crystal; symmetry; system; functional; result; expt.
orthorhombic ScPb; Pnma, orthorhombic; -; r²SCAN; "crystallographic density Dx 8.298 g cm⁻³; mean nearest-neighbour (NN) spacing 2.941 Å; a 8.050 Å; lattice parameter b 4.230 Å; c 5.928 Å; mean bond length between the Pb site and its 2 nearest neighbours 2.974 Å"; -
WV2O6; P42/mnm; +0.75% uniaxial strain along [100]; r²SCAN; "density of electronic states g(E) within roughly 0.4 eV on either side of the Fermi level 0.367 states/eV per atom; spin polarisation of the electronic states near the Fermi level 99.22 %; largest local magnetic moment (spin contribution) 1.567 μ_B; total energy per atom referenced to zero strain 0.312 meV atom⁻¹; uniaxial stress (+ tensile, − compressive) 1.161 GPa"; unstrained WV2O6 (P42/mnm): ordered moment 0.9 μB (for V, neutron powder diffraction)